First-principles data

kotoite-type Mg3(BO3)2; r²SCAN+rVV10; mass density: 3.14 g/cc; ΔE vs. competing phases: -12 meV/atom; cohesive energy (E_coh): 6.11 eV/atom; vs observed: density 3.099 g/cm³ (kotoite, calculated from X-ray cell)
NaBiS2 [C2/m], neutral Bi monovacancy (V_Bi), under bismuth-rich conditions; r²SCAN+rVV10; E_f: 3.2 eV
Sc2S3 [Cm]; r²SCAN+rVV10; V/N: 21 Å³ per atom
Rb2BaHfO4 [P2/c]; HSE06; calculated direct band gap: 4.57 eV
W2Re3O2N8H5 [Cm]; HSE06; calculated VBM–CBM gap: 1.1 eV
Pd38Zn6As [Amm2]; LDA; net magnetic moment μ: 0.0 μ_B/atom
BaCu2TeSe [Pnma], interstitial H (H_i); r²SCAN, against HSE06's band edges; donor transition level below the conduction band minimum: 1.03 eV; acceptor transition level relative to the valence band maximum: 0.58 eV; deepest defect energy level (above the VBM or below the CBM, whichever is closer): 0.58 eV; E_f(H_i⁺, EF = E_VBM): 1.42 eV
Ca2Y2Te5 [P-3m1]; r²SCAN+rVV10; net magnetic moment μ: 0.0 μ_B/atom
Cs2CuVTe4 [Fddd], (012) surface; r²SCAN+rVV10 (remark: perhaps lowered by a distortion); E_surf: 0.2 J m⁻²
Pt2BP7F24 [R3m]; HSE06+D3; bandgap calculated with spin–orbit coupling (SOC): 3.89 eV; mass density: 3.16 g/cc; ΔE vs. competing phases: 68 meV/atom
KY2Bi20Cu12O24Se10 [Pmm2]; r²SCAN+rVV10 (remark: the magnetic order is undecided); net magnetic moment μ: 0.0 μ_B/atom
pyrite-type PdAs2; r²SCAN+rVV10; G-modulus: 67.1 GPa; Young's modulus E: 171 GPa
HfZr2 (2 0 1) surface [Cmcm]; r²SCAN; WF: 3.4 eV
aragonite-type BaCO3; HSE06; calculated VBM–CBM gap: 6.3 eV
SrNbF6 [R-3m]; r²SCAN (remark: the magnetic order is undecided); maximum local magnetic moment: 0.49 μB; saturation magnetic polarisation Js: 0.07 T; ferromagnetic stabilization energy relative to the lowest competing magnetic order: 0.0 meV per magnetic atom
Tl4ZrS4 [P-1]; r²SCAN+rVV10; V/N: 26 Å³ per atom; vs observed: volume 26.31 Å³/atom (296 K, diffraction)
ScNi4Si [P63/mmc]; r²SCAN; V/N: 13 Å³ per atom
Y2Cu2O2(OH)SeS [R3m]; r²SCAN+D4; V/N: 15 Å³ per atom
Sc2CoGe6 [C2/m]; r²SCAN; bulk modulus K: 105 GPa
LiBeVO4 [I-4]; HSE06; calculated VBM–CBM gap: 5.3 eV
LuAlF6 [R-3]; r²SCAN; bulk modulus K: 14 GPa
Ti6WO15 (0 0 1) surface [P21/m]; band alignment in G0W0 (on r²SCAN's bands); G₀W₀ ionisation potential (IP): 9.84 eV; G0W0 electron affinity: 6.99 eV
MgF2 [Pnma]; HSE06; calculated VBM–CBM gap: 9.2 eV; vs observed: MgF2 (P42/mnm): optical gap 11.8 eV (single crystal)
Cs2Sb3As3Te [P-1]; r²SCAN+rVV10; formation energy per atom: -0.3 eV/atom